Computed values

Calculations on hexagonal manganese monoantimonide (P6₃/mmc) with revTPSS (remark: doubtful) yield a mean magnitude of the group velocity on the Fermi surface of 4.540 10⁵ m/s.

With HSE06@PBE, we obtain for ilmenite-type lithium metatantalate (applied [112̄0]–[0001] shear of +5.4%) a calculated minimum direct band gap of 6.307 eV. Experimentally, unstrained LiTaO3 (R3c) has a smallest direct gap of 4.9 eV (298 K).

Calculations on rhombohedral Ag₂SiTeO₆ (R3) with MACE-MPA-0 (machine-learned potential) yield a lowest optical-branch frequency at the BZ center (negative for an imaginary mode) of 72.43 cm^-1.

With PET-MAD-S 1.6 (machine-learned potential), we obtain for orthorhombic GeSiO₄ (Cmmm) (uniaxial strain ε = +1% along [010]) an E_strain of 1.348 meV/atom and a longitudinal stress in uniaxial tension (+) or compression (−) of 4.912 GPa.

Calculations on rhombohedral WTiLi₂F₁₂ (R3̄m) (-3% equibiaxial strain in (0001)) with PET-MAD-S 1.6+D3(BJ) (machine-learned potential) yield an E_strain of 4.758 meV/atom and a mean in-plane stress (negative in compression) of -1.700 GPa.

Calculations on rhombohedral Pb₃AsPO₈ (R3m) (at 2 GPa) with DFT-LDA yield an average volume per atom of 13.1 Å3/atom.

Calculations on tetragonal MoWO₆ (P4/nmm) with SCAN (remark: doubtful: it includes the strain energy of another functional's geometry) yield a ΔE_f of -2.17 eV/atom.

With r2SCAN meta-GGA, we obtain for hexagonal dipalladium silicide (P6̄2m) a N(E) within ~0.2 eV of E_F of 0.203 states/eV per atom.

Calculations on monoclinic Ga₂Al₂P₃As (Pm) (uniaxial strain ε = +0.8% along [100]) with DFT (PBEsol) yield a calculated E_gap of 1.09 eV.

With DFT (PBEsol), we obtain for a nanosheet of GaInS₂ (remark: doubtful) an ionisation energy of 6.55 eV.

With DFT (PBEsol), we obtain for Cd3Se2Te (Cmc21) (-2.4% uniaxial strain along [100]) (remark: without LO-TO splitting) a highest Γ-point phonon frequency of 189 cm^-1.

With DFT-LDA, we obtain for monoclinic TiHfSi₂ (P2₁/m) (uniaxial strain ε = +2% along [010]) a d_max from Hf to its first coordination shell of 2.782 Å and an average lateral strain of -0.563 %.

Calculations on trigonal Al₄GaInN₆ (P3m1) (at 2.5 GPa) with PET-OMat-S (machine-learned potential) yield an average volume per atom of 11.5 Å3/atom.

Calculations on tetragonal TlKTeCl₆ (P4/nmm) with DFT-LDA (remark: doubtful) yield a direction-averaged hole mass m_h (harmonic mean) of 1.681 m₀.

With SevenNet-l3i5 (machine-learned potential), we obtain for hexagonal Pd₆ZnBBi (P6̄) a G_VRH of 14.60 GPa, a Young's modulus E in the Hill approximation of 42.32 GPa, an elastic tensor component C11 of 146.5 GPa, an elastic tensor component C12 of 140.7 GPa, an elastic tensor component C13 of 129.7 GPa and an elastic tensor component C33 of 162.1 GPa.

Calculations on W2SnReS8 (P3m1) with LAK yield a N(E) within ~0.4 eV of E_F of 0.204 states/eV per atom.

With SevenNet-l3i5 (machine-learned potential), we obtain for PtCu (P-6m2) a ΔE_f of -0.14 eV/atom.

With DFT (PBE), we obtain for orthorhombic NiCoFe (Imm2) an a-axis lattice constant of 2.474 Å, a cell length b of 3.577 Å, a lattice parameter c of 7.574 Å, a D_calc of 8.595 g/cm3, a mean nearest-neighbour distance of 2.474 Å and a shortest bond length from Fe to its first coordination sphere of 2.474 Å.

Calculations on tetragonal Ti₂CeGe₂Sb (P4mm) with MACE-MPA-0 (machine-learned potential) (remark: without LO-TO splitting) yield a highest Γ-point phonon frequency of 219 cm^-1.

With DFT (PBE), we obtain for orthorhombic ZrSi₂O₆ (C222) a ΔE_f of -2.95 eV/atom.

Calculations on trigonal YAlO₃ (P3m1) (+1% equibiaxial strain in (0001)) with DFT (PBEsol) yield a lowest optical-branch frequency at the BZ center (negative for an imaginary mode) of 141.8 cm^-1 and an ε_∞ (isotropic average) of 4.142. When unstrained YAlO3 (orthorhombic distorted perovskite (Pbnm), Pnma) is measured, the electronic permittivity is 3.677 (single crystal, along a, 300 K, spectroscopic ellipsometry).

Calculations on tetragonal WVO₅ (I4mm) (at the lattice parameters of HfWO₅) with DFT (PBEsol) yield a total density of states (TDOS) at E_F of 0.373 states/eV per atom, a spin polarisation of the electronic states near the Fermi level of 89.80 % and a highest spin moment of any atom of 0.946 Bohr magnetons.

With PBE+D3, we obtain for orthorhombic InAgSTe (I2₁2₁2₁) (uniaxial strain ε = -0.75% along [010]) an average volume per atom of 28.6 Å3/atom.

With DFT (PBE), we obtain for rutile-type zirconium(IV) oxide a calculated minimum direct band gap of 3.704 eV. Experimentally, ZrO2 (monoclinic, P21/c) has a smallest direct gap of 5.3 eV (electron energy loss spectroscopy).